First-principles data

## CdS [P63mc], started as P63mc
PBEsol results
volume: 24.8 Å³/atom
experimental value: CdS (F-43m): volume 24.81 Å³/atom (diffraction)

## Mo5Pd [P4/mmm, #123]
EAM (force field) results
volume: 15.8 Å³/atom

## In2Ga2Al3As7 [R3m, #160]
PBEsol results
volume: 24.3 Å³/atom

## HfZrSbAs [P-6m2]
PET-OMat-S (machine-learned potential) results
volume: 22.3 Å³/atom

## CaIrIn2 [Cmcm]
PBEsol results
volume: 21.9 Å³/atom

## RbAg2TlSe2 [P-3m1]
PET-OMat-S (machine-learned potential) results
volume: 29.0 Å³/atom

## Cd2TeCl2 [P-3m1]
r²SCAN+rVV10 results
volume: 26.2 Å³/atom

## W2Co3PtNi2 [Pmm2]
r2SCAN results
volume: 12.1 Å³/atom